1. Co2PtAl3 in P4/mmm, (101) surface, 10.7 Å film: HISS electronic DOS in a window of about ±0.2 eV centered on the Fermi energy 0.195 states/eV per atom
2. GeSi4C in #44: r2SCAN meta-GGA unit-cell edge length a 3.631 angstrom, unit-cell parameter b 10.89 angstrom, c 5.138 angstrom
3. Si5C in #10, neutral Si self-interstitial, 24-atom cell, C-rich: WC (remark: doubtful: it includes the strain energy of another functional's geometry) E_f 1.57 eV
4. Nb4Cr4CN3 in Amm2, Cl substituting for N (site 2 of 2), 1 in 6: HSE06 hybrid DFT substitution energy E_sub 4.77 eV
5. BaScAs in #129, (101) surface plane, 4.0 Å film: HSE06 hybrid DFT (remark: doubtful: it includes the strain energy of another functional's geometry) specific surface energy 0.66 J/m^2
6. FePt2Ga in #139: GGA-PBEsol electronic DOS in a window of about ±0.2 eV centered on the Fermi energy 0.773 states/eV per atom, average vF 3.079 10⁵ m/s, spin polarization near EF -67.77 %, GH 71.20 GPa, VRH Young's modulus 192.6 GPa, elastic tensor component C11 288.8 GPa
7. ordered Sn0.5Ge0.5 in #4, (001) surface plane, 15.1 Å film, hydrogen-capped: HSE06 hybrid DFT nucleus-to-nucleus film thickness excluding hydrogen atoms 13.48 angstrom, minimum interatomic distance excluding H atoms 2.483 angstrom
8. CaPb3 in Pm-3m, neutral Ca-on-Pb antisite, 32-atom cell: r2SCAN meta-GGA (remark: doubtful) electronic DOS in a window of about ±0.4 eV centered on the Fermi energy 0.506 states/eV per atom
9. PdNb2S6 in #12, Cl-for-S substitution (site 1 of 3), 16.7% Cl: HSE06+D3(BJ) electronic DOS in a window of about ±0.4 eV centered on the Fermi energy 0.237 states/eV per atom
10. W2MoVO8 in #65, (010) surface plane, 10.2 Å film: r2SCAN meta-GGA (remark: doubtful) nearest-neighbor distance averaged over all atoms 1.937 angstrom, slab thickness between the outermost nuclei 9.586 angstrom, separation of the closest pair of atoms 1.854 angstrom
11. Mg4Zn3O7 in Imm2, N substituting for O (site 4 of 7), 2.86% N: DFT-LDA net μ_spin per cell 1 Bohr magnetons, maximum site-projected spin moment 0.355 Bohr magnetons
12. In3GaN2As2 in Cm, (010) surface, 7.7 Å film: HISS calculated E_gap 1.69 eV
13. UCuPO in #129: HISS maximum site-projected spin moment 1.709 Bohr magnetons [lab value: ordered moment = 2.42 μB (for U, 2 K, neutron powder diffraction)]
14. CsRb3K2As2 in #156: r2SCAN meta-GGA unit-cell edge length a 5.904 angstrom, c 11.06 angstrom
15. Ti6CuAlGa in #174: r2SCAN+SOC formation energy -0.26 eV/atom
16. MgCu2SiS3Se in Cm, As substituting for S (site 2 of 2), 1 in 12: HSE06 hybrid DFT calculated largest energy gap near the Fermi level 2.038 eV, calculated electronic gap between occupied and empty levels 0.000 eV